Simulation summary

crystal, space group, system, functional, result, experimental value
PdNiGeSi, No. 25, external pressure of 4.5 GPa, PBE, calculated electronic band gap 0.0 eV, -
Ru2IrNiSi8, No. 160, external pressure of 10 GPa, PBE, ΔV/V_0 -5.519 %, -
Sr2TiNbO6, No. 87, -, r2SCAN, a 5.611 angstrom; c-axis lattice parameter 7.975 angstrom; crystallographic density D_x 5.449 g cm⁻³; mean NN distance 2.125 angstrom; shortest Sr nearest-neighbour distance 2.689 angstrom; distance from Sr to its farthest first-shell neighbor 2.942 angstrom, -
HgZnTe2, P3m1, -, PET-OMAD-S (machine-learned potential), mean atomic volume 31 A^3/atom, -
BST50, No. 225, -, WC, mean atomic volume 12 A^3/atom, -
Ge4S2SeTe, No. 6, (001) plane strained biaxially by +2%, rev-vdW-DF2, strain-induced change in total energy 4.698 meV per atom; mean biaxial stress (tension positive) 1.599 GPa, -
TiNbV2N4, P3m1, -4.5% biaxial strain in the (0001) plane, PBEsol, DOS near E_F (about ±0.2 eV) 0.574 states/eV per atom; strain-induced change in total energy 89.98 meV per atom; mean biaxial stress (tension positive) -9.662 GPa, -
Li2TaNbO6, No. 38, -, PBEsol, compression modulus 74 GPa, -
Zn2SeTe, No. 156, -, PET-OMat-S (machine-learned potential), elastic constant C44 19.17 GPa; Poisson's ratio (Hill) 0.291; isotropic aggregate V_P 3.825 km/s; isotropic aggregate V_S 2.077 km/s; θ_D from elastic constants 231.1 K, -
zinc-blende ZnS, No. 216, (111) plane strained biaxially by +1%, CHGNet 0.3.0 (machine-learned potential), mean atomic volume 20 A^3/atom, unstrained ZnS (F-43m): volume 19.84 Å³/atom (diffraction)
TiCo2Al2, No. 139, (001) plane strained biaxially by +2%, EAM (force field), mean atomic volume 14 A^3/atom, -
FePtNi6, No. 123, (110) plane strained biaxially by -0.5%, SevenNet-l3i5 (machine-learned potential), mean atomic volume 11 A^3/atom, -